We ran DFT-LDA on CaGe (Cmcm) and found that its density of electronic states g(E) within roughly 0.2 eV on either side of the Fermi level is 0.430 states/eV per atom and its ⟨vF⟩ is 4.285 10⁵ m/s.
We ran DFT (PBE) on ordered W0.5Mo0.5 (Cmme) (biaxially strained by +1.5% in the (001) plane, cell otherwise fixed) and found that its density of electronic states g(E) within roughly 0.2 eV on either side of the Fermi level is 0.552 states/eV per atom, its ⟨vF⟩ is 7.269 10⁵ m/s, its strain energy per atom is 14.39 meV per atom and its ⟨σ∥⟩ (tension positive) is 9.083 GPa.
We ran r2SCAN meta-GGA on NbMn2Al (Fm-3m) (biaxially strained by +1% in the (001) plane) and found that its density of electronic states g(E) within roughly 0.2 eV on either side of the Fermi level is 0.585 states/eV per atom, its ⟨vF⟩ is 3.251 10⁵ m/s, its spin polarization P close to the Fermi level is 23.72 % and its max. atomic spin moment ms is 2.798 μB.
When Hf2ZrCr2N5 (I4/mmm) (at the lattice parameters of Hf2ZrTi2N5) is calculated with DFT (PBE), the density of electronic states g(E) within roughly 0.2 eV on either side of the Fermi level is 0.362 states/eV per atom, the spin polarization P close to the Fermi level is 20.05 % and the max. atomic spin moment ms is 2.678 μB.
We ran LAK on ordered Hf0.75Ti0.25N (I4/mmm) (biaxially strained by +2.4% in the (001) plane) and found that its density of electronic states g(E) within roughly 0.2 eV on either side of the Fermi level is 0.361 states/eV per atom.
We ran DFT (PBE) on a sheet of VTe2 (remark: doubtful) and found that its density of electronic states g(E) within roughly 0.2 eV on either side of the Fermi level is 0.646 states/eV per atom and its max. atomic spin moment ms is 0.625 μB.
We ran AM05 on PdZnAl4 (I422) (biaxially strained by +2.4% in the (100) plane, cell otherwise fixed) and found that its density of electronic states g(E) within roughly 0.2 eV on either side of the Fermi level is 0.378 states/eV per atom.
When AgTiS2 (R3m) (on the lattice of AgZrS2) is calculated with revPBE, the density of electronic states g(E) within roughly 0.2 eV on either side of the Fermi level is 0.567 states/eV per atom, the ⟨vF⟩ is 2.113 10⁵ m/s, the spin polarization P close to the Fermi level is 61.35 % and the max. atomic spin moment ms is 0.748 μB.
We ran r2SCAN meta-GGA on ordered W0.5Mo0.5N (P3m1) (biaxially strained by -1.5% in the (0001) plane) and found that its density of electronic states g(E) within roughly 0.2 eV on either side of the Fermi level is 0.602 states/eV per atom.
When Ti2Nb2VN5 (I4mm) (+2% biaxial strain in the (100) plane) is calculated with SCAN, the density of electronic states g(E) within roughly 0.2 eV on either side of the Fermi level is 0.499 states/eV per atom.
When LiGeSi (R3m) is calculated with DFT (PBEsol), the density of electronic states g(E) within roughly 0.2 eV on either side of the Fermi level is 0.287 states/eV per atom and the ⟨vF⟩ is 7.689 10⁵ m/s.
When FeNbTe2Se2 (P-6m2) is calculated with DFT (PBEsol), the density of electronic states g(E) within roughly 0.2 eV on either side of the Fermi level is 0.912 states/eV per atom, the spin polarization P close to the Fermi level is -12.35 % and the max. atomic spin moment ms is 1.963 μB.
As measured, Ti0.5Nb0.5N (alloy, Fm-3m) has a plasma energy of 8.67 eV (film, ellipsometry). We ran DFT (PBEsol) on NbTiN2 (P-6m2) (at the lattice parameters of HfTiN2) and found that its density of electronic states g(E) within roughly 0.2 eV on either side of the Fermi level is 0.536 states/eV per atom, its ⟨vF⟩ is 3.631 10⁵ m/s, its direction-averaged Drude plasma frequency is 4.585 eV, its in-plane Drude plasma frequency is 3.512 eV, its c-axis unscreened plasma energy is 6.197 eV and its (ρλ)_avg over directions is 9.177 10⁻¹⁶ Ω m².
We ran DFT (PBE) on Hf5Al2C3 (R-3m) and found that its density of electronic states g(E) within roughly 0.2 eV on either side of the Fermi level is 0.243 states/eV per atom.
We ran DFT (PBEsol) on MgW (Cmmm) (biaxially strained by -1.5% in the (001) plane) and found that its density of electronic states g(E) within roughly 0.2 eV on either side of the Fermi level is 0.556 states/eV per atom, its ⟨vF⟩ is 5.279 10⁵ m/s, its strain energy per atom is 10.33 meV per atom and its ⟨σ∥⟩ (tension positive) is -6.645 GPa.
When ordered LaGa0.5Al0.5Se3 (P4/mmm) is calculated with DFT-LDA, the density of electronic states g(E) within roughly 0.2 eV on either side of the Fermi level is 0.279 states/eV per atom.